Relaxed structures from a DFT study of Sn on S's site in PbS (Fm-3m)

They can include metastable forms and reference structures, such as a clean host or a free molecule. Learned potentials proposed many of the starting structures, and made any amorphous part.

A periodic cell (Pb27S26Sn, charge -2), relaxed in r2SCAN+rVV10:
54
Lattice="8.9129 0 -8.9129 0 8.9129 -8.9129 8.9129 8.9129 0" pbc="T T T"
Pb 8.939 8.932 -17.802
Sn 11.89 11.883 -14.853
S 14.904 14.881 -14.88
S 8.878 8.889 -14.827
Pb 8.927 11.887 -14.836
S 5.932 8.894 -11.899
Pb 8.915 8.925 -11.889
Pb 14.829 8.927 -11.911
Pb 11.85 11.88 -11.895
S 14.878 11.881 -11.864
Pb 17.817 11.883 -11.883
Pb 14.824 14.834 -11.917
S 8.88 5.96 -11.848
S 11.865 8.886 -11.835
S 8.87 11.891 -11.833
S 11.861 14.883 -11.841
S 11.912 5.97 -8.958
S 3.001 8.886 -8.951
S 5.997 11.884 -8.961
S 8.901 2.976 -8.93
Pb 2.979 5.923 -8.893
Pb 8.934 5.931 -8.895
S 5.981 5.955 -8.947
Pb 5.942 8.924 -8.913
S 8.937 8.902 -8.893
Pb 11.895 8.935 -8.887
S 14.895 8.901 -8.945
Pb 2.994 11.887 -8.904
Pb 8.95 11.887 -8.877
Pb 14.86 11.883 -8.922
Pb 5.935 14.841 -8.916
S 8.934 14.874 -8.894
S 11.903 11.884 -8.846
Pb 5.91 5.915 -5.958
Pb 11.876 5.936 -5.952
S 5.993 8.883 -5.964
Pb 14.831 8.931 -5.952
Pb 5.934 11.879 -5.977
Pb 2.973 2.97 -5.944
S 5.882 2.97 -5.947
Pb 0.025 5.923 -5.937
S 2.978 5.861 -5.942
S 8.873 5.972 -5.916
Pb 2.976 8.917 -5.941
Pb 8.944 8.937 -5.934
S 11.892 8.993 -5.938
S 8.985 11.888 -5.928
S 2.969 2.973 -3.034
Pb 5.901 2.966 -3.016
Pb 2.957 5.917 -3.006
Pb 8.912 5.93 -2.981
S 5.927 5.955 -2.989
Pb 11.875 8.93 -2.999
S 8.884 8.906 -2.933

A periodic cell (Pb27S26Sn), relaxed in r2SCAN+rVV10 with forces of up to 0.18 eV/Å left:
54
Lattice="8.9129 0 -8.9129 0 8.9129 -8.9129 8.9129 8.9129 0" pbc="T T T"
S 8.883 8.917 -14.859
Sn 11.891 11.887 -14.856
Pb 14.836 17.797 -14.854
Pb 8.867 11.897 -14.776
S 14.893 14.855 -14.847
Pb 8.888 2.97 -11.859
S 8.922 5.947 -11.887
S 5.957 8.917 -11.873
Pb 8.916 8.881 -11.896
S 11.896 8.925 -11.851
Pb 14.85 8.925 -11.889
Pb 5.949 11.885 -11.877
S 8.954 11.889 -11.919
Pb 14.851 14.842 -11.891
S 11.895 14.861 -11.852
Pb 11.889 17.802 -11.906
Pb 11.805 11.874 -11.842
S 14.916 11.884 -11.83
S 8.862 2.972 -8.964
Pb 3.046 11.894 -8.96
Pb 8.918 0.013 -8.913
S 5.941 5.941 -8.907
Pb 8.916 5.931 -8.913
S 11.881 5.931 -8.941
Pb 2.966 5.966 -8.902
Pb 14.85 5.972 -8.904
S 2.968 8.91 -8.945
Pb 5.931 8.877 -8.915
S 8.906 8.915 -8.921
Pb 11.872 8.888 -8.898
S 14.853 8.913 -8.907
S 5.909 11.882 -8.879
Pb 8.906 11.881 -8.925
S 11.832 11.876 -8.858
Pb 14.88 11.883 -8.941
S 8.907 14.851 -8.923
Pb 0.015 5.968 -5.951
Pb 11.876 5.978 -5.951
Pb 8.931 8.886 -5.957
Pb 5.992 11.871 -6.026
S 8.964 11.878 -5.995
S 5.9 2.978 -5.889
S 2.983 5.821 -5.936
S 8.892 5.932 -5.948
Pb 5.927 5.966 -5.933
Pb 2.977 8.881 -5.942
S 5.978 8.927 -5.935
S 11.885 9.034 -5.944
Pb 11.884 11.879 -5.945
S 3.033 2.98 -3.023
S 5.956 5.941 -2.96
Pb 2.983 5.965 -2.989
Pb 8.925 5.973 -2.977
S 8.922 8.916 -2.975

A periodic cell (Pb27S26Sn, atomic moments summing to 1.2 μB), relaxed in r2SCAN+rVV10 with forces of up to 0.20 eV/Å left:
54
Lattice="8.9129 0 -8.9129 0 8.9129 -8.9129 8.9129 8.9129 0" pbc="T T T"
Pb 8.928 5.97 -14.86
S 8.888 8.916 -14.857
Sn 11.887 11.885 -14.857
S 14.891 14.855 -14.85
Pb 14.841 17.799 -14.856
S 8.918 5.937 -11.88
S 5.952 8.915 -11.877
Pb 8.917 8.904 -11.897
S 11.891 8.915 -11.853
Pb 5.957 11.883 -11.871
S 8.922 11.886 -11.886
S 14.891 11.883 -11.854
Pb 17.817 11.884 -11.877
S 11.892 14.857 -11.852
Pb 14.852 14.858 -11.89
Pb 11.885 17.801 -11.902
Pb 11.901 11.877 -11.782
S 8.888 2.974 -8.941
S 5.949 5.937 -8.911
Pb 8.911 5.948 -8.919
S 11.887 5.94 -8.94
Pb 14.846 5.947 -8.908
Pb 2.968 5.97 -8.902
S 2.972 8.914 -8.942
Pb 5.932 8.907 -8.913
S 8.912 8.914 -8.917
Pb 11.88 8.887 -8.901
S 14.861 8.917 -8.911
S 5.943 11.884 -8.908
Pb 8.895 11.885 -8.931
S 11.876 11.884 -8.902
Pb 14.867 11.882 -8.927
S 8.913 14.856 -8.916
Pb 8.811 2.976 -5.965
Pb 11.877 5.98 -5.95
S 8.928 11.885 -5.952
Pb 2.973 2.971 -5.944
S 5.935 2.974 -5.928
S 2.981 5.833 -5.937
S 8.89 5.939 -5.943
Pb 5.925 5.965 -5.941
Pb 2.97 8.875 -5.946
S 5.976 8.916 -5.938
Pb 8.928 8.887 -5.949
S 11.888 9.025 -5.942
Pb 6.048 11.876 -5.93
S 2.989 2.975 -2.981
S 5.952 5.941 -2.964
Pb 8.92 5.949 -2.981
Pb 2.975 5.964 -2.992
Pb 5.943 8.905 -2.973
S 8.918 8.921 -2.967
Pb 2.952 2.975 -0.108
Pb 8.913 8.911 -0.001

A periodic cell (Pb27S26Sn, charge +2), relaxed in r2SCAN+rVV10 with forces of up to 0.13 eV/Å left:
54
Lattice="8.9129 0 -8.9129 0 8.9129 -8.9129 8.9129 8.9129 0" pbc="T T T"
Sn 12.399 13.476 -15.364
S 14.63 14.653 -14.888
Pb 14.863 17.782 -14.878
Pb 8.916 5.978 -14.808
S 8.961 8.879 -14.839
Pb 11.815 8.982 -14.793
S 8.966 5.921 -11.935
Pb 11.836 5.977 -11.883
S 5.912 8.867 -11.887
Pb 8.916 8.858 -11.895
S 11.87 8.876 -11.942
Pb 6.016 11.802 -11.881
S 14.907 11.83 -11.909
Pb 17.8 11.84 -11.854
S 8.944 11.877 -11.912
Pb 14.856 14.796 -11.852
Pb 2.999 8.938 -11.75
Pb 11.901 11.841 -11.837
Pb 8.773 14.813 -11.742
S 11.981 14.7 -11.631
Pb 2.992 11.699 -9.115
S 11.917 11.762 -9.115
S 8.937 2.915 -8.962
S 2.982 8.792 -8.95
Pb 5.98 8.83 -8.956
Pb 8.916 11.804 -8.984
Pb 5.986 14.811 -8.956
Pb 2.977 5.89 -8.857
S 5.96 5.87 -8.925
Pb 8.887 5.878 -8.91
S 8.915 8.864 -8.882
Pb 11.908 8.871 -8.923
S 14.881 8.851 -8.933
S 5.961 11.82 -8.932
Pb 14.894 11.807 -8.949
S 8.919 14.788 -8.936
S 11.925 5.743 -8.682
S 12.079 9.272 -6.151
S 6.144 2.844 -5.97
Pb 8.868 2.92 -5.96
S 8.659 5.794 -6.031
Pb 8.778 8.935 -5.975
Pb 6.147 11.706 -5.964
S 9.028 11.826 -6.008
Pb 2.964 3.013 -5.928
Pb 5.885 5.889 -5.949
S 5.967 8.785 -5.949
S 2.82 6.264 -5.792
Pb 11.119 6.771 -5.168
S 3.042 2.904 -3.079
S 5.965 5.877 -2.974
Pb 5.96 8.879 -2.949
S 8.873 8.92 -2.929
Pb 8.892 8.88 -0.018

A periodic cell (Pb27S26Sn, charge +4), relaxed in r2SCAN+rVV10:
54
Lattice="8.9129 0 -8.9129 0 8.9129 -8.9129 8.9129 8.9129 0" pbc="T T T"
Pb 17.77 17.757 -17.81
Sn 13.102 13 -16.093
S 14.692 14.738 -14.988
S 8.883 8.887 -14.857
Pb 8.881 5.948 -14.811
Pb 11.821 8.834 -14.775
Pb 8.846 11.815 -14.79
Pb 14.864 17.777 -14.823
S 8.896 5.912 -11.877
S 5.907 8.901 -11.859
S 11.863 8.889 -11.869
S 8.898 11.861 -11.879
Pb 11.859 5.945 -11.833
Pb 5.952 5.96 -11.828
Pb 8.878 8.867 -11.836
Pb 14.855 8.854 -11.818
Pb 11.824 11.812 -11.814
Pb 5.955 11.856 -11.85
S 14.865 11.852 -11.808
Pb 17.768 11.869 -11.824
Pb 8.877 14.837 -11.834
S 11.859 14.867 -11.802
Pb 11.878 17.76 -11.819
S 11.844 11.815 -9.064
S 5.975 6.039 -8.953
S 8.827 2.935 -8.934
Pb 5.901 2.976 -8.868
Pb 8.873 5.956 -8.907
S 2.911 8.823 -8.912
Pb 5.948 8.905 -8.899
S 8.876 8.896 -8.898
Pb 11.869 8.857 -8.905
S 14.801 9.033 -8.876
Pb 8.888 11.85 -8.92
S 5.888 12.08 -8.86
S 8.976 14.818 -8.898
Pb 11.876 14.828 -8.884
S 12.004 5.817 -8.771
S 9.016 11.859 -5.954
S 6.09 2.905 -5.904
Pb 5.94 5.923 -5.915
S 8.834 5.944 -5.933
S 2.89 6.103 -5.873
S 5.924 8.838 -5.895
Pb 8.866 8.849 -5.916
S 11.859 8.972 -5.937
Pb 11.852 11.851 -5.886
Pb 11.596 6.291 -5.626
Pb 6.311 11.576 -5.589
S 2.975 2.956 -3.068
S 5.914 5.913 -3.034
S 8.888 8.901 -2.968
Pb 2.601 2.639 -0.37
Pb 6.116 6.126 -0.155

A periodic cell (Pb27S26Sn, charge -1, atomic moments summing to 0.6 μB), relaxed in r2SCAN+rVV10 with forces of up to 0.18 eV/Å left:
54
Lattice="8.9129 0 -8.9129 0 8.9129 -8.9129 8.9129 8.9129 0" pbc="T T T"
Sn 11.886 11.885 -14.855
S 14.902 14.872 -14.859
S 8.881 8.906 -14.84
Pb 8.893 11.887 -14.817
S 8.908 5.955 -11.863
S 5.951 8.906 -11.883
Pb 8.909 8.901 -11.902
Pb 14.829 8.925 -11.907
S 8.915 11.894 -11.869
Pb 11.814 11.876 -11.874
Pb 17.8 11.882 -11.879
Pb 14.827 14.836 -11.912
S 11.884 8.902 -11.836
S 14.906 11.884 -11.841
S 11.882 14.878 -11.84
Pb 8.917 0.013 -8.909
S 8.88 2.975 -8.937
S 5.96 5.948 -8.92
Pb 8.913 5.931 -8.913
S 11.898 5.956 -8.945
Pb 14.835 5.95 -8.916
S 2.985 8.897 -8.943
Pb 5.923 8.899 -8.92
S 8.921 8.91 -8.906
Pb 11.87 8.913 -8.9
S 14.874 8.909 -8.918
Pb 3.006 11.887 -8.933
S 5.956 11.885 -8.915
Pb 8.922 11.881 -8.909
S 11.868 11.882 -8.851
Pb 14.856 11.881 -8.942
S 8.919 14.863 -8.908
Pb 11.872 14.853 -8.902
Pb 0.009 5.943 -5.954
Pb 5.906 5.939 -5.951
Pb 11.863 5.946 -5.96
Pb 8.925 8.911 -5.956
Pb 14.823 8.907 -5.951
Pb 5.95 11.874 -6.017
S 8.972 11.886 -5.955
S 5.902 2.975 -5.91
S 2.984 5.855 -5.933
S 8.887 5.955 -5.927
Pb 2.962 8.911 -5.948
S 5.987 8.903 -5.945
S 11.893 9.006 -5.935
Pb 11.875 11.884 -5.949
S 3.011 2.978 -3.016
Pb 5.911 2.969 -2.998
Pb 2.961 5.938 -3.004
Pb 8.91 5.95 -2.99
S 5.95 5.951 -2.968
S 8.909 8.914 -2.952
Pb 11.874 8.911 -3.001

A periodic cell (Pb27S26Sn, charge +1, atomic moments summing to 0.6 μB), relaxed in r2SCAN+rVV10:
54
Lattice="8.9129 0 -8.9129 0 8.9129 -8.9129 8.9129 8.9129 0" pbc="T T T"
Pb 8.929 5.999 -14.876
S 8.889 8.939 -14.874
Sn 11.889 11.883 -14.86
Pb 14.836 17.769 -14.862
S 14.899 14.835 -14.844
S 8.937 5.939 -11.9
Pb 5.951 5.95 -11.888
Pb 11.896 5.993 -11.916
S 5.963 8.929 -11.877
Pb 8.915 8.884 -11.907
S 11.908 8.947 -11.861
S 8.968 11.89 -11.932
Pb 17.806 11.883 -11.871
S 11.908 14.839 -11.858
Pb 11.89 17.773 -11.918
Pb 5.988 11.884 -11.848
S 14.911 11.885 -11.847
Pb 11.876 11.873 -11.749
S 8.878 2.971 -8.96
Pb 8.87 11.884 -8.97
S 5.941 5.933 -8.903
S 11.881 5.91 -8.941
Pb 2.964 5.995 -8.91
Pb 8.902 5.952 -8.939
Pb 14.852 5.968 -8.915
S 2.965 8.934 -8.947
Pb 5.933 8.883 -8.927
S 8.908 8.926 -8.928
Pb 11.871 8.858 -8.911
S 14.852 8.921 -8.905
S 5.905 11.884 -8.876
S 11.848 11.879 -8.923
Pb 14.879 11.883 -8.947
S 8.909 14.841 -8.929
S 8.899 5.911 -5.961
Pb 11.875 6.037 -5.958
Pb 2.973 8.819 -5.956
Pb 8.931 8.855 -5.969
S 11.889 9.069 -5.952
Pb 6.09 11.871 -5.963
S 8.914 11.881 -5.989
Pb 11.885 11.884 -5.955
S 5.952 2.978 -5.904
Pb 8.773 2.984 -5.944
S 2.989 5.79 -5.939
Pb 5.923 5.994 -5.943
S 5.98 8.949 -5.933
S 3.025 2.979 -2.979
S 5.964 5.93 -2.961
Pb 8.923 5.968 -2.985
Pb 5.951 8.903 -2.971
S 8.936 8.927 -2.988
Pb 2.978 2.981 -0.159
Pb 8.904 8.905 -0.023

A periodic cell (Pb27S26Sn, charge +1, atomic moments summing to 1.7 μB), relaxed in r2SCAN+rVV10:
54
Lattice="8.9129 0 -8.9129 0 8.9129 -8.9129 8.9129 8.9129 0" pbc="T T T"
Pb 8.904 5.969 -14.864
S 8.916 8.904 -14.864
Sn 11.89 11.883 -14.854
Pb 14.863 17.798 -14.852
S 14.863 14.866 -14.843
S 8.928 5.944 -11.89
Pb 5.951 5.952 -11.877
Pb 11.892 5.972 -11.874
S 5.955 8.919 -11.873
Pb 8.909 8.911 -11.889
S 11.897 8.914 -11.883
S 8.931 11.885 -11.894
S 14.879 11.889 -11.862
Pb 17.807 11.883 -11.87
S 11.899 14.865 -11.882
Pb 11.888 17.796 -11.879
Pb 5.984 11.886 -11.847
Pb 11.895 11.885 -11.745
Pb 8.873 11.883 -8.955
Pb 5.961 2.971 -8.933
S 8.898 2.968 -8.931
S 5.939 5.944 -8.902
Pb 8.902 5.949 -8.927
S 11.88 5.942 -8.911
Pb 2.963 5.97 -8.928
S 2.965 8.904 -8.913
Pb 5.939 8.911 -8.917
S 8.91 8.914 -8.918
Pb 11.876 8.88 -8.93
S 14.852 8.914 -8.903
S 5.935 11.885 -8.897
S 11.863 11.879 -8.876
S 8.909 14.85 -8.919
Pb 8.777 2.969 -5.956
Pb 2.96 8.764 -5.959
Pb 8.9 8.881 -5.952
S 8.956 11.879 -5.967
S 5.909 2.979 -5.915
S 2.979 5.942 -5.938
S 8.919 5.944 -5.95
Pb 5.954 5.975 -5.937
Pb 11.884 6.087 -5.949
S 5.947 8.915 -5.931
S 11.889 8.912 -5.939
Pb 6.083 11.886 -5.929
Pb 11.888 11.883 -5.948
S 3.003 2.977 -3.009
S 5.955 5.944 -2.96
Pb 8.913 5.944 -2.974
Pb 5.948 8.909 -2.969
S 8.928 8.914 -2.978
Pb 2.959 2.969 -0.141
Pb 5.942 5.944 -0.003
Pb 8.899 8.9 -0.018

A periodic cell (Pb64S63Sn, charge +1, atomic moments summing to 0.6 μB), relaxed in r2SCAN+rVV10:
128
Lattice="-11.8838 0 11.8838 0 11.8838 11.8838 -11.8838 11.8838 0" pbc="T T T"
Pb -5.935 2.972 2.977
S -2.994 2.973 2.972
Pb -0.127 2.969 2.991
Pb -8.907 5.931 2.975
S -5.938 5.938 2.98
S -8.905 8.875 2.978
Pb -8.912 11.747 2.974
S -11.886 11.886 2.974
Pb -8.907 2.972 5.942
S -5.936 2.973 5.946
Pb -11.878 5.947 5.947
S -8.902 5.937 5.943
S -2.961 5.94 5.946
S -11.872 8.914 5.943
S -14.845 11.89 5.946
Pb -11.877 11.88 5.947
Pb -5.927 5.953 5.955
Pb -14.847 8.914 5.955
Pb -8.901 8.906 5.967
S -5.933 8.918 5.95
Pb -2.963 8.915 5.955
Pb -17.813 11.877 5.955
S -8.905 11.885 5.958
Pb -14.855 14.857 5.965
S -11.878 14.857 5.95
Pb -8.927 14.854 6.088
S -8.911 2.973 8.896
Pb -14.85 5.948 8.918
S -11.876 5.942 8.914
S -5.937 5.94 8.923
Pb -8.906 5.96 8.908
Pb -2.965 5.952 8.917
Pb -17.812 8.914 8.92
S -14.848 8.914 8.919
Pb -11.886 8.915 8.917
S -8.906 8.915 8.919
Pb -5.927 8.915 8.92
S -2.963 8.916 8.92
Pb -0.001 8.915 8.916
S -17.821 11.889 8.922
Pb -14.848 11.877 8.92
S -11.875 11.889 8.915
Pb -8.907 11.87 8.928
S -5.936 11.888 8.923
Pb -2.964 11.881 8.919
Pb -17.799 14.857 8.911
S -14.848 14.857 8.919
Pb -11.898 14.856 8.925
S -8.903 14.856 8.941
S -11.875 17.824 8.915
Pb -8.889 2.974 11.749
Pb -11.883 0.005 11.883
S -11.884 2.973 11.886
Pb -17.82 5.947 11.889
S -14.852 5.942 11.891
Pb -11.882 5.94 11.886
S -8.909 5.945 11.881
S -17.824 8.915 11.896
Pb -14.85 8.915 11.882
S -11.88 8.912 11.888
Pb -8.912 8.924 11.87
S -5.94 8.915 11.895
Pb -2.966 8.915 11.882
S -20.793 11.881 11.88
Pb -17.821 11.881 11.892
S -14.852 11.889 11.892
Pb -11.886 11.876 11.882
S -8.91 11.892 11.896
Pb -5.936 11.882 11.89
S -2.97 11.886 11.891
S -17.817 14.856 11.888
Pb -14.843 14.856 11.871
S -11.875 14.856 11.892
Pb -8.908 14.857 11.894
S -5.948 14.856 11.902
Pb -17.821 17.832 11.89
S -14.851 17.824 11.892
Pb -11.884 17.836 11.882
S -8.91 17.818 11.897
S -11.88 20.801 11.888
Pb -17.686 14.859 14.844
S -11.883 5.942 14.858
Pb -14.857 5.958 14.86
Pb -8.906 6.082 14.86
Pb -17.8 8.907 14.866
S -14.848 8.915 14.861
Pb -11.898 8.922 14.855
S -8.907 8.954 14.86
S -17.811 11.888 14.863
Pb -14.841 11.872 14.86
S -11.872 11.892 14.857
Pb -8.907 11.898 14.861
S -5.94 11.893 14.864
Sn -20.789 14.857 14.862
S -14.819 14.856 14.865
Pb -11.878 14.857 14.859
S -8.906 14.856 14.86
S -17.809 17.827 14.863
Pb -14.84 17.842 14.862
S -11.87 17.82 14.857
Pb -17.8 20.807 14.866
S -14.848 20.799 14.861
Pb -11.897 20.789 14.855
Pb -14.86 23.755 14.859
S -11.872 8.914 17.826
Pb -17.817 11.89 17.834
S -14.844 11.887 17.831
Pb -11.877 11.882 17.832
S -8.903 11.895 17.826
S -17.812 14.856 17.835
Pb -14.842 14.857 17.846
S -11.864 14.856 17.82
Pb -23.76 17.832 17.828
S -20.789 17.832 17.843
Pb -17.817 17.823 17.836
S -14.843 17.827 17.831
S -17.816 20.796 17.834
Pb -20.785 20.806 17.85
S -11.876 11.887 20.798
Pb -17.804 14.857 20.809
S -14.848 14.857 20.803
Pb -11.894 14.856 20.794
Pb -20.789 17.843 20.812
S -17.82 17.826 20.807
S -20.789 20.799 20.803
Pb -20.792 23.753 20.791
Pb -14.857 14.856 23.758
Pb -20.796 20.789 23.754

A periodic cell (Pb64S63Sn, charge -2), relaxed in r2SCAN+rVV10:
128
Lattice="-11.8838 0 11.8838 0 11.8838 11.8838 -11.8838 11.8838 0" pbc="T T T"
Pb -2.967 2.972 0.019
Pb -5.944 5.936 0.007
Pb -8.909 8.912 0.018
Pb -2.971 0.018 2.973
S -3.095 2.973 2.973
S -5.933 5.949 2.97
Pb -2.971 5.926 2.973
S -8.91 8.788 2.973
Pb -11.866 8.912 2.975
Pb -5.957 8.912 2.97
S -11.911 11.857 2.977
Pb -11.879 14.855 2.976
S -5.936 2.972 5.948
Pb -2.974 2.972 5.926
Pb -11.877 5.936 5.94
Pb -5.949 5.936 5.934
S -2.973 5.948 5.949
S -11.887 8.914 5.95
Pb -8.913 8.913 5.927
S -5.939 8.914 5.945
S -14.857 11.881 5.948
Pb -11.873 11.898 5.934
Pb -8.915 14.855 5.941
S -8.914 5.95 5.951
S -8.915 11.857 5.974
S -11.911 14.856 5.974
S -8.91 2.972 8.789
Pb -8.911 0.018 8.912
Pb -11.865 2.972 8.916
Pb -5.958 2.972 8.91
Pb -14.853 5.937 8.915
S -11.886 5.947 8.919
Pb -8.911 5.926 8.913
S -5.936 5.947 8.911
S -14.852 8.914 8.915
Pb -11.875 8.914 8.918
S -8.91 8.914 8.915
Pb -5.947 8.915 8.912
S -2.968 8.915 8.915
S -17.819 11.881 8.911
Pb -14.853 11.892 8.915
S -11.885 11.881 8.919
Pb -8.911 11.902 8.917
S -5.935 11.881 8.911
S -14.852 14.856 8.916
Pb -11.864 14.856 8.919
Pb -5.957 14.856 8.913
Pb -14.853 17.82 8.915
S -11.886 17.831 8.919
Pb -8.911 17.81 8.917
S -8.91 14.857 9.042
S -11.908 2.972 11.859
S -14.849 5.947 11.882
Pb -11.866 5.929 11.903
S -8.906 5.971 11.856
S -17.818 8.914 11.881
Pb -14.85 8.913 11.893
S -11.882 8.914 11.885
Pb -8.909 8.915 11.902
S -5.934 8.914 11.881
Pb -23.749 11.899 11.901
S -20.791 11.856 11.856
Pb -17.834 11.898 11.896
S -14.848 11.881 11.882
Pb -11.872 11.892 11.896
S -8.907 11.878 11.879
Pb -5.944 11.892 11.89
S -2.965 11.881 11.882
Pb -20.791 14.856 11.889
S -17.794 14.856 11.857
Pb -14.848 14.856 11.904
S -11.885 14.856 11.883
Pb -8.907 14.855 11.909
S -5.932 14.856 11.879
Pb -17.833 17.814 11.895
S -14.848 17.831 11.882
Pb -11.872 17.819 11.895
S -8.907 17.832 11.879
Pb -14.85 20.798 11.893
S -11.882 20.797 11.886
S -11.912 5.971 14.861
S -14.852 8.914 14.858
Pb -11.866 8.916 14.859
Pb -5.957 8.915 14.854
S -8.911 9.04 14.858
Pb -20.796 11.888 14.857
S -17.794 11.856 14.853
Pb -14.851 11.902 14.856
S -11.888 11.879 14.861
Pb -8.911 11.908 14.856
S -5.932 11.879 14.853
Sn -20.794 14.856 14.857
Pb -17.827 14.857 14.852
S -14.725 14.855 14.857
Pb -11.859 14.856 14.861
S -8.91 14.856 14.857
Pb -5.962 14.855 14.853
Pb -20.794 17.824 14.856
Pb -14.851 17.81 14.856
S -11.889 17.833 14.86
Pb -8.911 17.804 14.857
S -17.794 17.855 14.853
S -14.852 20.798 14.857
Pb -14.856 8.915 17.821
S -11.887 8.915 17.834
Pb -8.913 8.916 17.811
Pb -17.84 11.899 17.811
S -14.856 11.882 17.833
Pb -11.877 11.892 17.823
S -8.914 11.88 17.835
Pb -5.95 11.892 17.818
Pb -14.855 14.856 17.81
S -11.888 14.856 17.835
Pb -8.915 14.857 17.805
Pb -23.756 17.814 17.817
Pb -17.84 17.813 17.812
S -14.856 17.831 17.832
S -17.823 20.798 17.829
Pb -14.856 20.797 17.821
S -17.797 14.856 17.855
S -20.799 17.855 17.858
Pb -14.853 11.892 20.798
S -11.886 11.881 20.802
S -14.852 14.856 20.799
S -17.819 17.831 20.796
Pb -23.759 20.798 20.801
S -20.794 20.798 20.799
Pb -17.831 20.797 20.796

A periodic cell (Pb64S63Sn, atomic moments summing to 1.2 μB), relaxed in r2SCAN+rVV10:
128
Lattice="-11.8838 0 11.8838 0 11.8838 11.8838 -11.8838 11.8838 0" pbc="T T T"
Pb -0.09 2.977 2.895
Pb -5.952 2.97 2.981
S -3.035 2.971 2.973
S -5.941 5.946 2.975
Pb -2.978 5.947 2.973
S -8.911 8.89 2.972
Pb -8.906 11.767 2.978
S -11.885 11.872 2.967
Pb -8.902 2.971 5.938
S -5.941 2.97 5.936
S -8.908 5.95 5.94
Pb -5.936 5.932 5.949
S -2.966 5.943 5.944
Pb -11.88 5.951 5.942
Pb -14.846 8.916 5.949
S -11.881 8.914 5.942
S -5.937 8.911 5.945
Pb -2.962 8.909 5.95
Pb -17.821 11.893 5.949
S -14.85 11.882 5.944
Pb -11.872 11.909 5.933
S -8.904 11.865 5.947
Pb -5.936 11.871 5.949
Pb -14.842 14.855 5.948
Pb -11.87 17.8 5.936
Pb -8.911 8.906 5.962
Pb -8.832 14.848 6.015
S -11.896 14.855 5.953
S -8.909 2.97 8.81
Pb -8.91 0.004 8.909
Pb -14.854 5.945 8.914
S -11.881 5.943 8.911
Pb -8.91 5.938 8.906
S -5.939 5.943 8.917
Pb -17.822 8.916 8.921
S -14.853 8.914 8.915
Pb -11.885 8.917 8.906
S -8.911 8.913 8.915
Pb -5.937 8.909 8.922
S -2.968 8.911 8.915
Pb 0 8.909 8.907
S -17.823 11.883 8.917
Pb -14.853 11.888 8.915
S -11.882 11.883 8.912
Pb -8.912 11.887 8.922
S -5.94 11.882 8.919
Pb -2.969 11.881 8.915
Pb -17.83 14.854 8.924
S -14.853 14.855 8.915
Pb -11.877 14.855 8.904
Pb -5.939 14.854 8.938
Pb -14.853 17.821 8.914
S -11.882 17.827 8.912
Pb -8.913 17.822 8.919
S -8.913 14.856 9.019
Pb -8.991 2.978 11.814
S -11.909 2.972 11.869
S -14.857 5.944 11.887
Pb -17.828 5.951 11.886
Pb -11.887 5.955 11.879
S -8.918 5.961 11.883
S -17.824 8.914 11.888
Pb -14.861 8.917 11.879
S -11.884 8.915 11.884
Pb -8.911 8.919 11.866
S -5.941 8.912 11.887
Pb -2.977 8.909 11.88
S -20.801 11.866 11.883
Pb -17.837 11.909 11.893
S -14.855 11.883 11.886
Pb -11.887 11.894 11.88
S -8.914 11.876 11.89
Pb -5.943 11.875 11.887
S -2.973 11.882 11.887
S -17.81 14.855 11.876
Pb -14.865 14.855 11.88
S -11.881 14.855 11.893
Pb -8.921 14.855 11.891
S -5.933 14.855 11.882
Pb -2.995 14.855 11.872
Pb -17.834 17.8 11.895
S -14.855 17.827 11.886
Pb -11.886 17.816 11.88
S -8.914 17.832 11.892
S -11.885 20.795 11.884
Pb -11.883 23.756 11.883
S -11.885 5.955 14.85
Pb -8.918 6.058 14.849
Pb -11.871 14.855 14.847
Pb -17.808 8.905 14.856
S -14.853 8.913 14.857
Pb -11.899 8.921 14.857
S -8.912 8.936 14.857
S -17.82 11.872 14.863
Pb -14.845 11.878 14.855
S -11.88 11.88 14.854
Pb -8.911 11.904 14.856
S -5.944 11.881 14.859
Pb -17.732 14.849 14.933
Sn -20.795 14.855 14.857
S -14.787 14.854 14.856
S -8.911 14.855 14.857
S -17.82 17.837 14.862
Pb -14.849 17.831 14.855
S -11.877 17.829 14.854
Pb -8.912 17.805 14.856
Pb -17.808 20.8 14.856
S -14.853 20.797 14.857
Pb -11.899 20.793 14.856
Pb -14.859 23.762 14.858
S -11.881 8.912 17.826
S -14.848 11.882 17.827
Pb -11.879 11.874 17.827
S -8.908 11.878 17.822
S -17.797 14.854 17.845
Pb -14.828 14.854 17.84
S -11.889 14.855 17.831
S -20.789 17.844 17.831
Pb -17.824 17.836 17.829
S -14.849 17.828 17.827
Pb -20.795 20.8 17.846
S -17.821 20.798 17.829
S -11.882 11.883 20.795
S -14.853 14.855 20.799
Pb -11.883 14.855 20.773
S -17.823 17.827 20.802
S -20.794 20.797 20.799
Pb -20.795 20.793 23.751
